Formula	Symmetry	Case	Functional	Result	experiment
titanium dioxide(B)	C2/m	-1% [010] uniaxial strain	DFT-PBE	volume 12 Å³ per atom	unstrained TiO2 (P42/mnm): volume = 10.39 Å³/atom (300 K, diffraction)
ordered CdS0.5Se0.5	P6_3mc	-	B3LYP	calculated smallest direct gap 1.783 eV	-